Formula, Space group, System, measured, Functional, Remark, Result
Cd2HgTe4Zn, P3m1, -, -, r2SCAN, -, cell volume per atom 33.6 A^3/atom
NaBiS2 (sodium bismuth sulfide), R-3m, +2.25% biaxial strain in the (0001) plane, -, PBE, -, strain energy 6.688 meV/atom; mean in-plane stress (negative in compression) 1.948 GPa
Ge4Ni3Pt, Pm, -, -, PBEsol, -, shortest Ni nearest-neighbour distance 2.300 Å; first-shell Ni bond distance (max.) 2.844 Å
HfGeO4 (hafnium germanate), P-4m2, -, HfGeO4 (I41/a): volume 10.34 Å³/atom (diffraction), PBEsol, -, cell volume per atom 10.4 A^3/atom
GeSe2Zn, P4mm, on the lattice of SnGeSe2, -, rVV10, -, density of electronic states g(E) within roughly 0.2 eV on either side of the Fermi level 0.240 states/eV per atom; ⟨vF⟩ 5.515 10⁵ m/s
AlGaPSb, Pmm2, -, -, r2SCAN, -, formation energy per atom -0.36 eV atom⁻¹
Hf2Zr5CN6, Cm, +1.2% biaxial strain in the (001) plane, -, PBEsol, -, a-axis length 14.22 Å; cell parameter along the b axis 3.256 Å; unit cell dimension c 7.840 Å; mass per unit volume 8.990 g cm⁻³; mean nearest-neighbour distance 2.260 Å; shortest Zr nearest-neighbour distance 2.269 Å
Sn2GeSi, P-4m2, at 3 GPa, -, PBE, -, calculated minimum direct band gap 0.293 eV
GaAlAsSb, P3m1, +0.5% uniaxial strain along [1-100], -, SevenNet-0+D3(BJ) (machine-learned potential), -, strain energy 0.118 meV/atom; longitudinal stress in uniaxial tension (+) or compression (−) 0.293 GPa
AlInO6Sc2, P-6m2, on the lattice of Sc2GaAlO6, -, r2SCAN, -, mean nearest-neighbour distance 1.943 Å; In-site bond length averaged over the 5 nearest neighbours 1.979 Å
B8 aluminum phosphide, -, "at 2 GPa, started as NiAs type", "AlP (zincblende, F-43m) at ambient pressure: band gap 2.41 eV (298 K, indirect)", rev-vdW-DF2, -, calculated band-gap energy 0.00 eV
BiSb2ScTe6, -, "isolated sheet, +1.5% biaxial strain in its plane", -, HSE06, -, calculated minimum direct band gap 1.672 eV
NaP4ScZn4, P2/m, -, -, LDA, -, formation energy per atom -0.51 eV atom⁻¹
CrNbS2Se2, P2/m, +1.2% uniaxial strain along [010], -, vdW-DF2, -, magnetic moment per atom 0.44 Bohr magnetons per atom
N5Sc3Y2, R-3m, -, -, PET-OMat-S (machine-learned potential), -, compression modulus 173 GPa
Al2Ge2La, P-3m1, +1.5% biaxial strain in the (0001) plane, -, PBEsol, -, relative change in the (0001) interplanar spacing -1.298 %
SnS2 (tin disulfide), I-42d, -, "SnS2 (berndtite, P-3m1): band gap 2.1 eV", r2SCAN, -, calculated band-gap energy 2.36 eV
Al2C2Hf3Ti, P-3m1, +1.5% biaxial strain in the (0001) plane, -, r2SCAN, -, a-axis length 3.264 Å; unit cell dimension c 28.16 Å; mass per unit volume 8.455 g cm⁻³; mean nearest-neighbour distance 2.414 Å; shortest Ti nearest-neighbour distance 2.178 Å; first-shell Ti bond distance (max.) 2.178 Å
Fe2O6SrZr, P4/mmm, -, -, PBEsol, -, formation energy per atom -2.10 eV atom⁻¹
InScN2, P3m1, -, -, PBEsol, doubtful: it includes the strain energy of another functional's geometry, formation energy per atom -0.88 eV atom⁻¹
In3AsSb2, I-4m2, +1.5% biaxial strain in the (100) plane, -, HSE06, "doubtful: the step to a band edge, which was taken from another method's bands, may not hold here", calculated band-gap energy 0.00 eV
AlKSTe, Pmm2, at 3 GPa, -, PBE+D4, -, density of electronic states g(E) within roughly 0.2 eV on either side of the Fermi level 0.054 states/eV per atom
IrIn6Sn2O8, Fm-3m, -, -, SevenNet-0 (machine-learned potential), -, cell volume per atom 16.7 A^3/atom
Ge2S2SeTe, P3m1, -, -, PBE+D3(BJ), -, density of electronic states g(E) within roughly 0.4 eV on either side of the Fermi level 0.397 states/eV per atom